| Compound | Symmetry | Case | Method | Remark | Result | measured |
|---|---|---|---|---|---|---|
| Li$_{2}$TeI$_{6}$ | R$\bar{3}$, rhombohedral | - | mBJ | - | orientationally averaged effective hole mass (harmonic average) 1.822 m₀ | - |
| Hf2LuCo9 | R-3m | - | r²SCAN | doubtful: the cells may be in different spin or electronic states, so their differences needn't come from the stated change | density of electronic states g(E) within roughly 0.4 eV on either side of the Fermi level 1.012 states/eV per atom | - |
| C$_{9}$H$_{5}$N | P$\bar{1}$, triclinic | at p = 1 GPa | rVV10 | - | V/N 10.1 Å³/atom | C9H5N (P-1) at ambient pressure: volume = 11.28 Å³/atom (120 K, diffraction) |
| Cs$_{2}$KHSe$_{2}$O$_{8}$ | C2/m, monoclinic | - | PBEsol | - | V/N 18.2 Å³/atom | - |
| TlSbF6 | R-3m | started as C2/m | r²SCAN | - | Voigt–Reuss–Hill shear modulus 8.38 GPa; Young's modulus E in the Hill approximation 22.47 GPa; C$_{11}$ 44.69 GPa; C$_{12}$ 20.79 GPa; C$_{13}$ 10.87 GPa | - |
| Fe2P-type Pt$_{2}$Ge | - | - | r²SCAN | - | theoretical band-gap energy 0.00 eV | - |
| CaLuSi2 | Amm2 | - | HSE06 | - | bulk modulus B 75 GPa | - |
| TiTa$_{2}$Mo$_{5}$ | I4/mmm, tetragonal | - | r²SCAN | - | lattice constant a 6.373 Å; cell length c 6.378 Å; density 11.40 g cm⁻³; mean nearest-neighbour distance 2.760 Å; d$_{min}$(Mo–first shell) 2.760 Å; distance from Mo to its farthest first-shell neighbor 2.760 Å | - |
| LiYTi$_{2}$O$_{6}$ | R3, rhombohedral | - | GLLB-SC | - | conduction-band effective mass 2.99 m₀ | - |
| Rh5InAl4 | P4/mmm | - | PBEsol | - | bulk modulus B 200 GPa | - |
| Si$_{4}$Ge$_{3}$Sn | Pmm2, orthorhombic | - | r²SCAN | - | distance from Sn to its farthest first-shell neighbor 2.572 Å | - |
| LaPtIn4Ga2 | P4/mmm | - | SevenNet-0 (machine-learned potential) | - | lowest optical-branch frequency at the BZ center (negative for an imaginary mode) 21.76 cm-1 | - |